TiCuAl2 intermetallic [#123] was studied in MACE-MPA-0 (machine-learned potential), where its bulk modulus equals 127 GPa.
Within PBEsol, CaHg [R-3m] is found to have a bulk modulus of 42 GPa.
As measured, MgSe (Fm-3m) has a bulk modulus of 62.8 GPa (powder, energy-dispersive X-ray diffraction under pressure). wurtzite magnesium selenide was studied in PBEsol, where its bulk modulus equals 48 GPa.
As measured, AlN (wurtzite, P63mc) has a bulk modulus of 220 GPa. Within PBE, zinc-blende aluminum nitride is found to have a bulk modulus of 194 GPa.
AlWRuC (aluminum tungsten ruthenium carbide) [#187] was studied in PBEsol, where its bulk modulus equals 260 GPa.
Within PET-OMat-S (machine-learned potential), BGaP2 [#115] is found to have a bulk modulus of 110 GPa.
Ti2CuAg intermetallic [#123] was studied in EAM (force field), where its bulk modulus equals 111 GPa.
As measured, ZrGeO4 (I41/a) has a bulk modulus of 238 GPa. scheelite-type zirconium germanate was studied in PET-OMAD-S (machine-learned potential), where its bulk modulus equals 218 GPa.
In experiments on MgB2 (P6/mmm), the bulk modulus is 151 GPa (X-ray powder diffraction in diamond anvil cell). Within PET-OMAD-S (machine-learned potential), AlB2-type magnesium diboride is found to have a bulk modulus of 153 GPa.
Within PBEsol, L12 Pt3Sc is found to have a bulk modulus of 228 GPa.
Within PBEsol, MgZnSe2 [R3m] is found to have a bulk modulus of 55 GPa.
In experiments on ScB2 (P6/mmm), the bulk modulus is 196 GPa (powder, high-pressure X-ray diffraction). Within PBEsol, AlB2-type scandium diboride [#191] (P = 5 GPa) is found to have a bulk modulus of 220 GPa.
CuAuSn intermetallic [#139] was studied in PBEsol, where its bulk modulus equals 109 GPa.
In experiments on InAs (F-43m) at ambient pressure, the bulk modulus is 61 GPa. zinc-blende indium arsenide [#216] (P = 1.5 GPa) was studied in PBEsol, where its bulk modulus equals 63 GPa.
Within PBEsol, Ta2TiB6 (tantalum titanium boride) [#166] is found to have a bulk modulus of 303 GPa.
As measured, GaN (wurtzite, P63mc) at ambient pressure has a bulk modulus of 210 GPa (Brillouin scattering). wurtzite GaN [P63mc] (at 6 GPa) was studied in PBEsol, where its bulk modulus equals 216 GPa.